DFT results

AuCuAs₂O₂Se₂ (P4̄m2) was studied in DFT (r2SCAN), where its D(E) averaged from about 0.2 eV below to about 0.2 eV above E_F equals 0.109 states/eV per atom.

Within PET-OMat-S (machine-learned potential), ZrNbGaC (P3m1) (P3m1 ordered phase, 33% dissimilar pairs) is found to have a polycrystalline shear wave velocity of 3.593 km s⁻¹ and a θ_D from the mean sound velocity of 472.7 K.

YBa₂Ag₃O₆ (P4/mmm) (external pressure of 12 GPa) was studied in hybrid DFT (HSE06), where its calculated energy gap equals 0.0 eV.

Within rMS-RPBEl, FeZn2Al6 (P-62m) (-0.5% biaxial strain in the (0001) plane) is found to have a D(E) averaged from about 0.2 eV below to about 0.2 eV above E_F of 0.394 states/eV per atom.

CaAgTe₂ (P4/mmm) was studied in WC, where its lowest optical phonon frequency at Γ (imaginary shown as negative) equals -37.71 cm⁻¹.

rhombohedral elemental sulfur (R3̄) (+1.5% (0001) biaxial strain) was studied in PET-OMAD-S+D3(BJ) (machine-learned potential) (remark: doubtful: it relaxed to a cell whose proportions differ from the given one's by over 8%), where its volume per atom equals 20 Å³ per atom. When unstrained S (R-3) is measured, the volume is 23.56 Å³/atom (183 K, diffraction).

Within PET-OMat-S (machine-learned potential), MnFePtNi₅ (Amm2) (+3% [100] uniaxial strain, lateral dimensions fixed) is found to have a ΔE vs. the undeformed cell of 8.182 meV/atom and a uniaxial stress (tension positive) of 7.177 GPa.

Ti₆C₅S (C2/m) was studied in hybrid DFT (HSE06), where its D(E) averaged from about 0.4 eV below to about 0.4 eV above E_F equals 0.219 states/eV per atom.

Within DFT (r2SCAN), SrPdCl₆ (R3̄) is found to have an arithmetic mean of the Voigt and Reuss shear moduli of 10.06 GPa, a VRH Young's modulus of 26.76 GPa, a C11 of 39.89 GPa, a C12 of 16.39 GPa and a C13 of 19.64 GPa.

Sr₆AgIn (I4/mmm) (-0.75% uniaxial strain parallel to [110]) was studied in DFT (PBEsol), where its volume per atom equals 41 Å³ per atom.

Within MACE-MPA-0 (machine-learned potential), MnNiZn6 (Fm-3m) (remark: not the ground state) is found to have a polycrystalline longitudinal sound velocity of 4.507 km s⁻¹, a polycrystalline shear wave velocity of 2.345 km s⁻¹ and a θ_D from the mean sound velocity of 327.4 K.

Within DFT (r2SCAN), SnGeSe2 (C2) is found to have a calculated energy gap of 0.0 eV.

Within OFR2, TiW₃C₂N₂ (P3m1) is found to have a magnetic moment of 0.1 μB/atom.

Within DFT (LDA), silicon tetrahydride (I4̄3m) is found to have a hole eff. mass (directional harmonic avg.) of 0.866 mₑ.

Mg₃SnSe₄ (I4̄2m) was studied in hybrid DFT (HSE06), where its calculated energy gap equals 1.7 eV.

PbZn₂SnS₄ (Pmmm) was studied in DFT (PBEsol), where its D(E) averaged from about 0.2 eV below to about 0.2 eV above E_F equals 0.203 states/eV per atom.

LiOsCl6 (R-3) was studied in SevenNet-0 (machine-learned potential) (remark: without LO-TO splitting), where its highest optical phonon frequency at Γ equals 355 cm⁻¹.

Cu₃InSnBi (R3) was studied in DFT (r2SCAN), where its volumetric mass density equals 8.805 g/cm3, its average nearest-neighbour interatomic distance equals 2.666 Å, its lattice parameter a equals 6.144 Å, its c equals 10.96 Å and its average distance from the Cu site to its 8 nearest neighbors equals 2.754 Å.

Within hybrid DFT (HSE06), C₅FeSe₅ (C2/c) is found to have a calculated direct gap E_g,dir of 2.419 eV and a hole eff. mass (directional harmonic avg.) of 1.085 mₑ.

Within DFT (r2SCAN), HfZr₃Mo₂Si₄ (Imma) is found to have a volumetric mass density of 7.396 g/cm3, an average nearest-neighbour interatomic distance of 2.558 Å, a lattice parameter a of 7.568 Å, a length of lattice vector b of 9.480 Å and a c of 9.469 Å.

Within hybrid DFT (HSE06), K₂Ga₂As₃ (P2₁/c) (+2.25% uniaxial strain parallel to [100]) is found to have a volume per atom of 27 Å³ per atom. In the lab, unstrained K2Ga2As3 (P21/c) shows a volume of 25.95 Å³/atom (diffraction).

Within TASK, Ti₂Pt₃ (Cmcm) (+2.4% [001] uniaxial strain, lateral dimensions fixed) is found to have a D(E) averaged from about 0.2 eV below to about 0.2 eV above E_F of 0.544 states/eV per atom.

SiP₄Se₇ (P3̄m1) was studied in rVV10, where its arithmetic mean of the Voigt and Reuss shear moduli equals 26.86 GPa, its VRH Young's modulus equals 67.45 GPa, its C11 equals 107.9 GPa, its C12 equals 37.54 GPa, its C13 equals 25.83 GPa and its C33 equals 51.57 GPa.

Within DFT (PBEsol), ScRuC₂ (P4/nmm) is found to have a lowest optical phonon frequency at Γ (imaginary shown as negative) of 86.43 cm⁻¹.